Computed values

MnP2S6 (space group C2/c) by HSE -> calculated bandgap 3.01 eV
Mn4Se2S3 (space group C2/m) by HSE -> calculated bandgap 0.00 eV
NaMgRhF6 (space group P-31c) by HSE -> calculated bandgap 4.73 eV
Sc2O (space group P-3m1) by HSE -> calculated bandgap 0.00 eV
Rb2FeF5 (space group Pnma) by HSE -> calculated bandgap 5.21 eV
Na5MnO4 (space group Pmn21) by HSE -> calculated bandgap 3.04 eV
RbRh4O8 (space group C2/m) by HSE -> calculated bandgap 0.13 eV
Y2ZrCu4Si4 (space group Immm) by r²SCAN -> calculated bandgap 0.00 eV
VF4 (space group Cmmm) by HSE -> calculated bandgap 3.95 eV
RbFeSeS (space group Immm) by HSE -> calculated bandgap 2.26 eV
NaAg7Cl12 (space group Im-3) by HSE -> calculated bandgap 0.00 eV
Sr2YPaN4 (space group P2/m) by HSE -> calculated bandgap 1.78 eV
barium tellurite (space group P21/c) by HSE -> calculated bandgap 5.17 eV [experiment: band gap 4.2 eV (powder, diffuse reflectance)]
Cs2VTe3 (space group Cmcm) by HSE -> calculated bandgap 0.72 eV
La2NiCuCd4 (space group Amm2) by r²SCAN -> calculated bandgap 0.00 eV
CaTi2TeO8 (space group C2/m) by HSE -> calculated bandgap 3.69 eV